First-principles data

Compound  Space group  Case  measured  Theory  Remark  Result
P6TeSe5  No. 156  -  -  PBE+D3(BJ)  -  formation energy 0.07 eV per atom
Ni2AuAg  No. 25  -3% [100] uniaxial strain  -  EAM (force field)  -  mean atomic volume 14.3 Å^3/atom
PbV2SnO7  No. 46  -  -  PBE+U  -  a 10.58 Å; b 7.335 Å; unit cell dimension c 7.089 Å
TiSSe  -  atomically thin sheet, uniaxial strain εyy = +1.5%, y in-plane and ⊥ shortest lattice vector  -  RPBE  -  WF 5.32 eV
Mg2PbAsBr3  P4/mmm  -  -  DFT (LDA)  -  mean atomic volume 26.2 Å^3/atom
ordered In0.25Ga0.75P0.5Sb0.5  No. 160  -  -  PET-MAD-S 1.6 (machine-learned potential)  -  frequency of the lowest Γ-point optical mode (negative values denote imaginary frequencies) 43.26 cm⁻¹
Ba2ScTe3F  No. 107  at a pressure of 3 GPa  -  SevenNet-l3i5 (machine-learned potential)  -  mean atomic volume 32.9 Å^3/atom
Mg2MnCo  No. 185  -  -  DFT-PBE  -  formation energy 0.17 eV per atom
NaCu3S2  No. 12  -  -  PET-MAD-S 1.6 (machine-learned potential)  -  mean atomic volume 16.4 Å^3/atom
ordered SrTi0.5Zr0.5O3  No. 123  at a pressure of 4.5 GPa  -  PET-OMAD-S (machine-learned potential)  -  mean atomic volume 12.6 Å^3/atom
In6N5P  No. 156  -  -  GFN1-xTB (tight binding)  -  mean atomic volume 18.8 Å^3/atom
Ba3SnTi2O9  No. 123  +1.6% [001] uniaxial strain  -  DFT-PBE  -  mean atomic volume 13.8 Å^3/atom
Co2CO  P-6m2  -  -  hybrid DFT (HSE06)  -  calculated bandgap 0.00 eV
AuAg2CuIn  No. 160  at a pressure of 6 GPa  -  revTPSS  doubtful  DOS near EF (about ±0.2 eV) 0.262 states/eV per atom
ordered Na2Se0.25S0.75  No. 221  -  -  PET-OMat-S (machine-learned potential)  -  bulk modulus 23 GPa
fcc Sn  -  -  Sn (β (white), I41/amd): density = 7.29 g/cm³ (293 K)  DFT (r2SCAN)  -  ρ_calc 7.223 g/cc; nearest-neighbor distance averaged over all atoms 3.379 Å; a 4.779 Å; Sn-site bond length averaged over the 12 nearest neighbours 3.379 Å
HfW3Mo2N6  No. 164  at a pressure of 16 GPa  -  DFT (r2SCAN)  -  DOS near EF (about ±0.4 eV) 0.356 states/eV per atom
ordered Cd0.5Zn0.5Te  No. 115  -1.5% strain along [100], no Poisson relaxation  -  HSE06@PBE  -  calculated Eg (direct) 1.695 eV
BaSr2MgGe2O8  No. 164  -4.5% biaxial strain parallel to (0001)  -  PBE+D3(BJ)  doubtful  mh* (harmonic average over directions) 1.373 mₑ
Sr3ZrHf2O9  No. 123  -  -  PBE0@PBE  -  calculated Eg (direct) 6.422 eV
Pt2VPdGe2Si2  No. 6  -  -  MACE-MPA-0 (machine-learned potential)  -  frequency of the lowest Γ-point optical mode (negative values denote imaginary frequencies) 60.94 cm⁻¹
BiNbO4  No. 115  -  BiNbO4 (phase not stated): density = 7.297 g/cm³ (from XRD lattice parameters)  DFT-PBEsol  -  a 3.575 Å; unit cell dimension c 5.761 Å; ρ_calc 8.253 g/cc; nearest-neighbor distance averaged over all atoms 2.121 Å; shortest Bi–X distance (X any atom) 2.250 Å
PdNiZn2  P4/mmm  -0.8% uniaxial strain along [110]  -  DFT-PBE  -  mean atomic volume 13.3 Å^3/atom
Ti2CN  No. 166  -1% biaxial strain parallel to (0001)  -  CHGNet 0.3.0 (machine-learned potential)  -  elastic strain energy 2.220 meV atom⁻¹; mean in-plane normal stress in the tension-positive convention -3.590 GPa
Ga2AlSb3  No. 6  +2% [001] uniaxial strain  -  PET-OMat-S (machine-learned potential)  -  mean atomic volume 30.5 Å^3/atom
ScPb2TaO6  No. 38  +1.2% biaxial strain parallel to (010)  -  hybrid DFT (HSE06)  -  calculated bandgap 3.92 eV
CrMn2GaN  P42/mmc  -  -  DFT (LDA)  -  DOS near EF (about ±0.4 eV) 1.041 states/eV per atom; spin polarization ratio near the Fermi energy 4.12 %; largest atomic spin magnetic moment 0.911 μ_B; energy relative to the Pmm2 ordering 1.021 meV atom⁻¹
Fe3Pt4Ni5  No. 47  +1.2% [001] uniaxial strain  -  DFT-PBEsol  -  a 3.613 Å; b 3.680 Å; unit cell dimension c 11.18 Å; ρ_calc 13.87 g/cc; nearest-neighbor distance averaged over all atoms 2.560 Å; minimum first-shell coordination distance d_min of Pt 2.553 Å
Sb  No. 221  -  volume = 31.55 Å³/atom (diffraction)  DFT-PBE  -  mean atomic volume 30.1 Å^3/atom
W3Ag  No. 65  -  -  r2SCAN+rVV10  -  mean atomic volume 15.9 Å^3/atom
ReCuZnAl  P4mm  at 8 GPa  -  DFT-PBE  -  a 2.693 Å; unit cell dimension c 7.339 Å; ρ_calc 10.68 g/cc; nearest-neighbor distance averaged over all atoms 2.602 Å; Re-site bond length averaged over the 12 nearest neighbours 2.708 Å
gamma-Si3N4  -  -  Si3N4 (P63/m): volume = 10.39 Å³/atom (200 K, diffraction)  DFT-PBEsol  -  mean atomic volume 8.3 Å^3/atom